Simulation summary

[HSE06@PBE] ordered GaTe₀.₅Se₀.₅ in P6₃mc, atomically thin sheet, thickness of 2 layers (remark: doubtful): VBM depth below vacuum = 5.20 eV
[DFT-LDA] Ga2AlP2As in Imm2, neutral Ga vacancy (next to 4 P), 30-atom cell, from the pure elements (remark: doubtful: it includes the strain energy of another functional's geometry): formation energy E_f = 4.53 eV
[GGA-PBE] vacancy-ordered double perovskite Cl₆Cs₂Hf, (111)-oriented surface, thickness t = 5.9 Å: computed minimum direct band gap = 4.359 eV [experimental value: bulk Cl6Cs2Hf (Fm-3m): optical gap 5.6 eV (powder, photoluminescence excitation maximum of the intrinsic 375 nm emission)]
[MACE-MPA-0 (machine-learned potential)] BaCuGaP₂ in I4̄m2, Ge-on-Ga substitution (Ge_Ga), 1 out of 5: substitution energy = 1.00 eV
[HSE06@PBE] wurtzite GaN in P6₃mc, (101̄0)-oriented surface, thickness t = 11.2 Å: electron affinity χ = 3.87 eV [experimental value: electron affinity 4.06 eV ((10-10) face, scanning tunnelling spectroscopy in vacuum)]
[PET-OMAD-S (machine-learned potential)] Ga₆S₂SeTe₃, atomically thin sheet (remark: doubtful: the cell and its end members may not have kept one structure): mixing energy relative to isostructural Ga₂TeSe and Ga₂TeS sheets = -1.777 meV/atom
[DFT-LDA] RuNi in R-3m, neutral Ru vacancy, 32-atom cell: electronic density of states near the Fermi level (within about 0.4 eV) = 1.412 states/eV per atom
[GGA-PBEsol] CHf₂Sn MAX phase, Y-on-Hf substitution (Y_Hf), 6.25% Y doping: lattice constant a = 3.320 Å, c = 14.41 Å, average nearest-neighbor distance at the 3-coordinate dopant site = 2.403 Å, volumetric strain based on volume per atom = 1.581 %
[HSE] 4H-CSi in P6₃mc: computed E_gap = 3.19 eV [experimental value: band gap 3.23 eV (4H, indirect)]
[DFT-LDA] Ca2Au2Pb in P4/mbm, (100) surface, 7.8 Å film: surface energy = 1.00 J m-2
[HSE06@PBE] tetragonal ZrOS in P4/nmm, (100) surface, 7.2 Å film: computed E_gap = 2.98 eV
[GGA-PBE] HfZrGeSiO8 in Pm: effective mass of electrons = 0.46 m_0
[rSCAN] GaTe in R3m, atomically thin sheet, thickness of 3 layers (remark: doubtful): VBM depth below vacuum = 5.02 eV [experimental value: GaTe (C2/m): ionisation energy 4.95 eV]
[GGA-PBE] BGa₂P₃ in Pm, Ge-on-Ga substitution (Ge_Ga) (site 4 of 4), 1 out of 8: computed maximum bandgap in the neighbourhood of the Fermi energy = 0.767 eV, computed occupied-unoccupied gap = 0.000 eV
[GGA-PBEsol] SrCa3As2H2 in Fmmm: ΔHf = -0.89 eV per atom
[PET-OMAD-S+D3(BJ) (machine-learned potential)] BiCaFS₂ in P4/nmm, atomically thin sheet, thickness of 2 layers: energy of cleavage = 0.89 J m-2
[GGA-PBE] MnSe in Fm3̄m, (001)-oriented surface, thickness t = 5.2 Å (remark: not the ground state; doubtful: it includes the strain energy of another functional's geometry): surface energy = 0.08 J m-2
[Stillinger-Weber (force field)] ordered ZnS₀.₅Se₀.₅ in P3m1: cell volume per atom = 21.4 Å³/atom
[r²SCAN+D3(BJ)] NNaSn in P6₃mc, (112̄0)-oriented surface, thickness t = 8.3 Å: VBM depth below vacuum = 3.55 eV
[GGA-PBE] ordered In₀.₂Ga₀.₂Al₀.₆As in R3m, Zn-on-In substitution (Zn_In), 1 out of 4: lattice constant a = 4.087 Å, c = 50.44 Å, average nearest-neighbor distance at the 4-coordinate dopant site = 2.461 Å, volumetric strain based on volume per atom = -1.467 %
[SevenNet-l3i5 (machine-learned potential)] ε-Ag3Sn in Pmmn: cell volume per atom = 19.5 Å³/atom [experimental value: volume 18.49 Å³/atom (diffraction)]
[PW91] rhombohedral FLaO, (0001)-oriented surface, thickness t = 20.1 Å: electron affinity χ = 1.56 eV
[GGA-PBE] MoCrSi4 in C2/m: computed E_gap = 0.00 eV
[r²SCAN] ordered In₀.₈Ga₀.₂Sb₀.₄As₀.₆ in Cm: ΔHf = -0.31 eV per atom